{"compound": "ordered ZnSi0.5Ge0.5P2", "space_group": "I-4, tetragonal", "method": "revPBE", "remark": "doubtful", "electron band mass [m0]": 0.49}
{"compound": "FeCoB2 (010) surface", "space_group": "P21/m, monoclinic", "system": "4.5 Å thin film", "method": "PBE", "surface energy [J/m2]": 3.1}
{"compound": "SrPtIn2", "space_group": "Cmcm", "system": "(001) surface, 16.0 Å film", "method": "MACE-MPA-0 (machine-learned potential)", "surface energy [J/m2]": 0.7}
{"compound": "boron nitride", "space_group": "Fmm2, orthorhombic", "system": "free-standing 2D crystal, 5 monolayers", "method": "rev-vdW-DF2", "cleaving energy [J/m2]": 0.3}
{"compound": "CdHgZnTe3", "space_group": "P3m1, trigonal", "method": "PBE+D3(BJ)", "remark": "doubtful: it includes the strain energy of another functional's geometry", "ΔH_f [eV atom⁻¹]": -0.3}
{"compound": "InGaAlAs3", "space_group": "P3m1, trigonal", "system": "zinc atom occupying an aluminum lattice site (ZnAl) (site 2 of 2), with 25% zinc", "method": "PBE", "calculated E_gap (HOMO-LUMO) [eV]": 0.000}
{"compound": "Si2CGe", "space_group": "P3m1, trigonal", "system": "boron atom occupying a carbon lattice site (BC) (site 2 of 2), with 12.5% boron", "method": "PBEsol", "cell parameter a [angstrom]": 3.436, "cell parameter along the c axis [angstrom]": 11.86, "average of the 4 shortest interatomic distances from the doping site [angstrom]": 2.035, "relative change in mean atomic volume [%]": 1.447}
{"compound": "Cr2In", "space_group": "I4/mmm", "system": "(100) surface, 9.0 Å film", "method": "r2SCAN", "average DOS within approximately ±0.2 eV of the Fermi level [states/eV per atom]": 0.645}
{"compound": "zircon-type yttrium phosphate", "system": "nitrogen atom occupying an oxygen lattice site (NO), 1-in-24 replacement", "method": "LDA", "total magnetic moment per cell [μ_B]": 1, "largest local magnetic moment (spin contribution) [μ_B]": 0.654}
{"compound": "ZrSi2-type hafnium digermanide", "method": "PBEsol", "average DOS within approximately ±0.4 eV of the Fermi level [states/eV per atom]": 0.295}
{"compound": "SnPtSe4", "space_group": "C2/m, monoclinic", "system": "free-standing 2D crystal, 1 monolayer", "method": "PBE+D3(BJ)", "E_vac − E_VBM [eV]": 5.4}
{"compound": "ordered SnS0.5Se1.5", "space_group": "Pc, monoclinic", "system": "free-standing 2D crystal, 1 monolayer", "method": "HSE06@PBE", "calculated E_g^dir [eV]": 1.652}
{"compound": "ordered NbMoS0.5Se3.5", "space_group": "P3m1, trigonal", "system": "antimony atom occupying a niobium lattice site (SbNb) (next to 3 S and 3 Se), with 25% antimony", "method": "PBE+D3(BJ)", "cell parameter a [angstrom]": 3.353, "cell parameter along the c axis [angstrom]": 25.31, "average of the 6 shortest interatomic distances from the doping site [angstrom]": 2.713, "relative change in mean atomic volume [%]": 2.118}
{"compound": "ordered GaSe0.5S0.5", "space_group": "R3m, rhombohedral", "system": "arsenic atom occupying a sulfur lattice site (AsS) (site 1 of 2), 1-in-8 replacement", "method": "PBEsol+D3", "remark": "doubtful: it includes the strain energy of another functional's geometry", "ΔE_sub [eV]": 1.7}
{"compound": "rock-salt zirconium carbide (001) surface", "space_group": "Fm-3m, cubic", "system": "9.4 Å thin film", "method": "PBEsol", "remark": "doubtful: it includes the strain energy of another functional's geometry", "surface energy [J/m2]": 1.8, "measured": "ZrC (Fm-3m): mean surface energy = 0.9 J/m²"}
{"compound": "In3PAsSb", "space_group": "Cm, monoclinic", "method": "optB86b-vdW", "remark": "doubtful: it includes the strain energy of another functional's geometry", "ΔH_f [eV atom⁻¹]": -0.1}
{"compound": "Hf2NbN3", "space_group": "Immm", "system": "(001) surface, 19.0 Å film", "method": "revPBE", "average DOS within approximately ±0.2 eV of the Fermi level [states/eV per atom]": 0.394}
{"compound": "ordered Zr0.25Ti0.75Si2", "space_group": "Cm, monoclinic", "system": "hafnium atom occupying a titanium lattice site (HfTi) (site 2 of 2), 1-in-6 replacement", "method": "PW91", "average DOS within approximately ±0.4 eV of the Fermi level [states/eV per atom]": 0.274}
{"compound": "ordered Hf0.4Zr0.6O2", "space_group": "I4/mmm, tetragonal", "system": "nitrogen atom occupying an oxygen lattice site (NO) (site 3 of 3), with 10% nitrogen", "method": "AM05", "remark": "doubtful: the moment doesn't fit the electron count, so bands are partly filled on this k-mesh", "total magnetic moment per cell [μ_B]": 0.714, "largest local magnetic moment (spin contribution) [μ_B]": 0.425}
{"compound": "alpha-Al2O3", "space_group": "R-3c", "system": "(0001) surface, 6.5 Å film", "method": "r2SCAN", "electron affinity (EA) [eV]": 1.5, "measured": "Al2O3 (phase not stated): electron affinity = 1.92 eV"}
{"compound": "GaAl3N4", "space_group": "Cm", "system": "neutral N vacancy (site 6 of 8), 32-atom cell", "method": "HSE06", "calculated widest gap in the density of states around E_F [eV]": 2.833, "calculated E_gap (HOMO-LUMO) [eV]": 0.000, "measured": "Al0.75Ga0.25N (alloy, wurtzite, P63mc): band gap = 5.25 eV (film, 300 K, deep-UV photoluminescence)"}
{"compound": "ordered Hf0.5Zr0.5Zn (110) surface", "space_group": "P4mm, tetragonal", "system": "4.3 Å thin film", "method": "PBE", "mean nearest-neighbour (NN) spacing [angstrom]": 2.790, "slab thickness between the outermost nuclei [angstrom]": 2.186, "minimum interatomic distance [angstrom]": 2.676}
{"compound": "TiP2S6", "space_group": "Fdd2, orthorhombic", "method": "SCAN", "calculated widest gap in the density of states around E_F [eV]": 1.671, "calculated E_gap (HOMO-LUMO) [eV]": 1.671}
{"compound": "RbO3Br (11-20) surface", "space_group": "R3m, rhombohedral", "system": "9.2 Å thin film", "method": "PBEsol", "calculated E_g^dir [eV]": 4.168}